Computed values

## trigonal CaPb₂Bi₂ in P3̄m1
PET-OMAD-S (machine-learned potential) results
incompressibility: 34 GPa

## perovskite KTaO₃, under 20 GPa
LAK results
V/N: 11.9 A^3/atom
observed: KTaO3 (Pm-3m) at ambient pressure: volume 12.69 Å³/atom (298 K, diffraction)

## tetragonal InAl₂P₃ in I4̄m2, in the InAl₂As₃ lattice
PBE0@PBE results
computed direct band gap: 2.762 eV

## rhombohedral NaTaN₂ in R3̄m, -0.8% (112̄0) biaxial strain
GGA-PBEsol results
remark: doubtful
orientationally averaged effective hole mass (harmonic average): 0.347 m_0

## wurtzite AlN in P63mc, +2.4% biaxial strain in the (0001) plane
GW (G₀W₀@PBE) results
computed direct band gap: 5.213 eV
observed: unstrained AlN (2H, P63mc): band gap 6.2 eV (300 K)

## ZnTe
GGA-PBEsol results
lattice parameter along the a axis: 6.068 Å
D_calc: 5.736 g/cc
mean NN distance: 2.628 Å
average distance from Te to its 4 nearest neighbors: 2.628 Å
observed: a = 6.102 Å (300 K), density 5.7 g/cm³ (zincblende)

## 2H graphite (C), uniaxial [112̄0] strain of -4.5%, laterally clamped
rev-vdW-DF2 results
elastic strain energy: 63.51 meV/atom
stress along the uniaxial loading direction (positive for tension): -53.77 GPa

## cubic V in Im3̄m, +1% (001) biaxial strain
r²SCAN results
density of states N(E) averaged over approximately E_F ± 0.2 eV: 1.684 states/eV per atom
Fermi-surface average of v_F: 4.069 10⁵ m/s
direction-averaged Drude plasma frequency: 8.102 eV
intraband plasma frequency ω_p (E ∥ ab): 8.039 eV
unscreened plasma frequency along c: 8.227 eV
bulk resistivity × MFP, directional mean: 3.580 10⁻¹⁶ Ω m²
observed: unstrained V (Im-3m): plasma energy 5.29 eV (from infrared Drude fit, optical), plasma energy 5.2 eV

## rhombohedral HgZnSeTe in R3m
PET-OMAD-S (machine-learned potential) results
enthalpy of formation: -0.29 eV per atom

## B32 LiAl
r²SCAN results
V/N: 16.0 A^3/atom

## cubic InB₃N₄ in P4̄3m, +1.5% biaxial strain parallel to (001), zero out-of-plane strain
PBEsol+D3 results
computed direct band gap: 3.192 eV

## InN
r²SCAN results
V/N: 15.6 A^3/atom
observed: volume 15.39 Å³/atom (diffraction)

## hexagonal MoAl₂ in P6/mmm
r2SCAN+SOC results
Debye temperature derived from elastic moduli: 504.0 K

## rhombohedral ordered Mg₀.₅Zn₀.₅Se in R3̄m, +2% (0001) biaxial strain
GGA-PBEsol results
elastic stiffness constant C11: 89.99 GPa
elastic stiffness constant C12: 64.12 GPa
elastic stiffness constant C13: 38.57 GPa
elastic stiffness constant C33: 121.1 GPa
elastic stiffness constant C44: 16.32 GPa

## 2H-SiC in P6₃mc, -0.8% (0001) biaxial strain
GGA-PBEsol results
V/N: 10.2 A^3/atom
observed: unstrained SiC (P63mc): volume 10.34 Å³/atom (diffraction)

## rock-salt BaTe, under 2 GPa
PBEsol on HSE06 bands + SOC results
electron mobility averaged over all directions at room temperature: 69.85 cm²/Vs
hole mobility at room temperature averaged over x, y and z: 50.97 cm²/Vs